First-principles data

1. monoclinic InAl₂AsBi₂ [#8]: PBEsol theoretical density 6.041 g cm⁻³, ⟨d_NN⟩ 2.598 Å, a 14.62 Å, length of lattice vector b 4.401 Å, c lattice constant 6.233 Å, lattice angle β of the conventional cell 114.9 degrees
2. PbCaSn2O6 [P4/mmm]: HSE06@PBE calculated energy band gap 2.94 eV
3. orthorhombic AlGaB₂N₄ [#38]: SevenNet-l3i5+D3(BJ) (machine-learned potential) E_form -0.88 eV per atom
4. monoclinic hafnium(IV) silicate [#3]: PBEsol (remark: doubtful) harmonic mean of the directional hole effective masses 2.984 m₀
5. Pb2FeTaO6 [P4/mmm]: LDA (remark: not the ground state) electronic density of states near the Fermi level (within about 0.2 eV) 0.316 states/eV per atom, spin polarisation in the vicinity of the Fermi level -53.26 %, max. atomic spin moment m_s 2.750 μ_B [measured: Pb2FeTaO6 (alloy, R3m): ordered moment = 3.08 μB (for Fe, 10 K, neutron powder diffraction)]
6. β-brass (ZnCu) [#221]: PBEsol K_0 138 GPa [measured: bulk modulus = 116.2 GPa (298 K, adiabatic)]
7. monoclinic NbTaZrN₃ [#5]: LDA volume per atom 10.8 Å³ per atom
8. Lu [P63/mmc], at 2 GPa: PBE (remark: doubtful) avg. Fermi velocity v_F 3.117 10⁵ m/s